DFT results

With RPBE, we obtain for zinc-blende InP [F-43m] (+2% uniaxial strain along [111], other dimensions held) a conduction-band effective mass of 0.03 m₀. Experimentally, unstrained InP (zincblende, F-43m) has an electron mass of 0.077 m_e (300 K).
With PBEsol, we obtain for PbCd5S2Se4 [Cm] (+0.75% uniaxial strain along [010]) a conduction-band effective mass of 0.20 m₀.
With LDA, we obtain for trigonal Mo2S3Se [P-3m1] (biaxially strained by +1% in the (0001) plane) a conduction-band effective mass of 0.69 m₀.
With WC, we obtain for monoclinic WMoO6 [P21] (remark: doubtful) a conduction-band effective mass of 0.58 m₀.
Calculations on CsCl-type thallium monoiodide with PBE yield a conduction-band effective mass of 0.28 m₀.
Calculations on orthorhombic titanium orthosilicate [Pmma] with PBE (remark: doubtful) yield a conduction-band effective mass of 1.37 m₀.
Calculations on monoclinic GeSi2N4 [Pm] ([001] axis strained uniaxially by -3%) with GFN1-xTB (tight binding) (remark: doubtful) yield a conduction-band effective mass of 0.89 m₀.
Calculations on monoclinic Cu3In2AlO6 [C2/m] with PBEsol yield a conduction-band effective mass of 0.52 m₀.
Calculations on alpha-gallium sesquioxide [R-3c] ([1-100] axis strained uniaxially by +0.75%) with PBEsol yield a conduction-band effective mass of 0.22 m₀. Experiment gives Ga2O3 (alpha (corundum, rhombohedral), R-3c) an electron mass of 0.297 m_e (film, in the basal plane, infrared ellipsometry).
Calculations on orthorhombic zirconium orthogermanate [Cmmm] with LDA yield a conduction-band effective mass of 0.34 m₀.
Calculations on trigonal PbCdSSe [P3m1] ([11-20] axis strained uniaxially by +0.5%) with PBE (remark: doubtful) yield a conduction-band effective mass of 0.28 m₀.
With r2SCAN+D3(BJ)-ATM, we obtain for SrCaTi2O6 [Cmmm] (on the lattice of SrCaZr2O6) a conduction-band effective mass of 0.71 m₀.
With PBE+D3(BJ), we obtain for InS [C2/m] (-0.5% biaxial strain in the (001) plane) a conduction-band effective mass of 0.28 m₀. Experimentally, unstrained InS (orthorhombic, Pnnm) has an electron mass of 0.4 m_e.
With PBE, we obtain for InAl3B2N6 [P3m1] a conduction-band effective mass of 0.49 m₀.
With r2SCAN, we obtain for orthorhombic germanium(II) sulfide [Pnma] (constrained to the GeSe lattice) a conduction-band effective mass of 0.34 m₀.
With PBE, we obtain for orthorhombic BaSrF2Cl2 [Imma] a conduction-band effective mass of 0.59 m₀.
Calculations on monoclinic Sn3GeO8 [C2/m] (biaxially strained by +2% in the (001) plane) with PBEsol yield a conduction-band effective mass of 0.16 m₀.
Calculations on rhombohedral MgGeSSe [R3m] with PBE (remark: doubtful) yield a conduction-band effective mass of 0.28 m₀.
Calculations on monoclinic Ta3VO10 [Pm] (biaxially strained by +2.4% in the (001) plane) with vdW-DF-cx (remark: doubtful) yield a conduction-band effective mass of 3.33 m₀.
Calculations on trigonal ZrSiC2 [P3m1] (biaxially strained by +1.6% in the (0001) plane) with PBEsol yield a conduction-band effective mass of 0.71 m₀.
Calculations on orthorhombic InSc2F9 [Cmmm] with PBEsol yield a conduction-band effective mass of 0.98 m₀.
With PBE, we obtain for trigonal CdZnS2 [P3m1] a conduction-band effective mass of 0.14 m₀.
With r2SCAN, we obtain for a sheet of Ga2SeS (remark: doubtful) a conduction-band effective mass of 0.46 m₀.
Calculations on trigonal Cs2AuScCl6 [P-3m1] with PBE (remark: doubtful) yield a conduction-band effective mass of 0.86 m₀.
With r2SCAN, we obtain for Hf3GeO8 [Cmmm] (at 3 GPa) a conduction-band effective mass of 0.76 m₀.
Calculations on Nb2O5 [Cm] with PBE yield a conduction-band effective mass of 2.50 m₀. Experimentally, Nb2O5 (phase not stated) has an electron mass of 3 m_e (density-of-states).
Calculations on BaCaF4 [P4/mmm] (+3% biaxial strain in the (001) plane, other dimensions held) with LDA yield a conduction-band effective mass of 0.57 m₀.
Calculations on tetragonal Sc2TaNbO8 [I-4] with PBEsol yield a conduction-band effective mass of 2.43 m₀.
With PBE, we obtain for orthorhombic scandium orthotantalate [Cmmm] (remark: doubtful) a conduction-band effective mass of 0.86 m₀.
Calculations on trigonal BaNa2S2 [P-3m1] (constrained to the BaAg2S2 lattice) with r2SCAN+D3(BJ) yield a conduction-band effective mass of 0.63 m₀.
With GFN1-xTB (tight binding), we obtain for trigonal carborundum [P3m1] (pressure: 1.5 GPa) a conduction-band effective mass of 0.60 m₀. In the lab, SiC (α, wurtzite, P63mc) at ambient pressure shows an electron mass of 0.6 m_e.
With PBE, we obtain for Hf3ZrO8 [P-4m2] (+3% biaxial strain in the (110) plane, other dimensions held) a conduction-band effective mass of 1.08 m₀.